Calculated properties

Q: What does GW (G0W0 from r2SCAN) give for IF5 (Cmc2_1)?
A: The theoretical direct gap Eg,dir is 8.651 eV.

Experimentally, unstrained MoTe2 (P63/mmc) has a smallest direct gap of 1.06 eV (spectroscopic ellipsometry).
Q: What does DD-PBE0 give for 2H-MoTe2 (P63/mmc) (-2% biaxial strain in the (0001) plane)?
A: The theoretical direct gap Eg,dir is 1.420 eV.

Q: What does RS-DDH give for CsKWO2F4 (Cm) (+3% biaxial strain in the (001) plane)?
A: The theoretical direct gap Eg,dir is 7.059 eV.

Q: What does vdW-DF2 give for GaAlS2 (P-6m2)?
A: The theoretical direct gap Eg,dir is 1.294 eV.

In the lab, YN (Fm-3m) shows a smallest direct gap of 1.45 eV (powder, optical absorption edge).
Q: What does TASK give for YN (P6_3/mmc)?
A: The theoretical direct gap Eg,dir is 1.987 eV.

When In0.5Al0.5P (zincblende random alloy, F-43m) is measured, the smallest direct gap is 2.6 eV (film, low-temperature optical absorption).
Q: What does PBEsol0 give for CuPt-ordered InAlP2 (-1% uniaxial strain along [0001])?
A: The theoretical direct gap Eg,dir is 3.079 eV.

In the lab, MgF2 (P42/mnm) shows a band gap of 12.4 eV (reflectance).
Task: estimate the r2SCAN+D4 result for MgF2 (Pbcn).
Answer: theoretical direct gap Eg,dir 8.317 eV

Q: What does r²SCAN give for InTaO4 (C2/m) (-0.75% uniaxial strain along [010])?
A: The theoretical direct gap Eg,dir is 4.680 eV.

Q: What does HSE06 give for In2AlAsSb2 (P3m1) (+1% biaxial strain in the (0001) plane)?
A: The theoretical direct gap Eg,dir is 0.203 eV, the total energy per atom referenced to zero strain is 2.062 meV/atom and the mean in-plane stress σ∥ (positive = tensile) is 1.057 GPa.

Q: What does HSE06 give for stannite-type Cu2CdSnTe4 (+2.25% uniaxial strain along [100])?
A: The theoretical direct gap Eg,dir is 0.677 eV, the total energy per atom referenced to zero strain is 1.721 meV/atom and the applied uniaxial stress (σ > 0 for tension) is 0.820 GPa.

Task: estimate the HSE06 result for Ba2SrCaS4 (P2/m) (+2.25% uniaxial strain along [100]).
Answer: theoretical direct gap Eg,dir 3.135 eV, total energy per atom referenced to zero strain 3.005 meV/atom and applied uniaxial stress (σ > 0 for tension) 1.484 GPa

Q: What does HSE06 give for SnCd2Zn2Te5 (R3m)?
A: The theoretical direct gap Eg,dir is 1.433 eV.

Task: estimate the DSH result for AlTaO4 (F-43m) (on the lattice of GaTaO4).
Answer: theoretical direct gap Eg,dir 9.464 eV

When InP (P63mc) is measured, the band gap is 1.42 eV (nanostructure, 300 K, photoluminescence).
Q: What does HSE06 give for wurtzite InP (-0.75% uniaxial strain along [1-100])?
A: The theoretical direct gap Eg,dir is 1.454 eV, the total energy per atom referenced to zero strain is 0.481 meV/atom and the applied uniaxial stress (σ > 0 for tension) is -0.729 GPa.

Q: What does B1WC give for CsRbOsO2F4 (Cm) (+3% biaxial strain in the (001) plane)?
A: The theoretical direct gap Eg,dir is 2.959 eV.

Task: estimate the DD-r2SCANH result for Be2SSe (I-42d) (at 5 GPa).
Answer: theoretical direct gap Eg,dir 4.109 eV

Task: estimate the B3LYP+SOC result for Ag2CdSiSe4 (I-42m) (-1% uniaxial strain along [001]).
Answer: theoretical direct gap Eg,dir 1.464 eV, total energy per atom referenced to zero strain 0.270 meV/atom and applied uniaxial stress (σ > 0 for tension) -0.320 GPa

Q: What does PBEsol give for Cd2Ge2AsP3 (C2) (+2% uniaxial strain along [100], other dimensions held)?
A: The theoretical direct gap Eg,dir is 0.393 eV.

Task: estimate the HSE06 result for ScGaAl2N4 (Pm).
Answer: theoretical direct gap Eg,dir 4.364 eV

Task: estimate the HSE06 result for AgBS2 (I-42d).
Answer: theoretical direct gap Eg,dir 3.153 eV

Task: estimate the CAM-B3LYP result for In2Al3P2Sb3 (R3m) (at 0.5 GPa).
Answer: theoretical direct gap Eg,dir 2.942 eV

Q: What does RS-DDH give for Na2ThP2 (P-3m1) (+1.5% uniaxial strain along [0001])?
A: The theoretical direct gap Eg,dir is 2.333 eV.

Q: What does HSE06 give for InGa3P4 (P-43m) (on the lattice of InGa3As4)?
A: The theoretical direct gap Eg,dir is 1.334 eV.

Q: What does HSE06 give for Ag2HgGeSe2Te2 (Fmm2)?
A: The theoretical direct gap Eg,dir is 0.263 eV.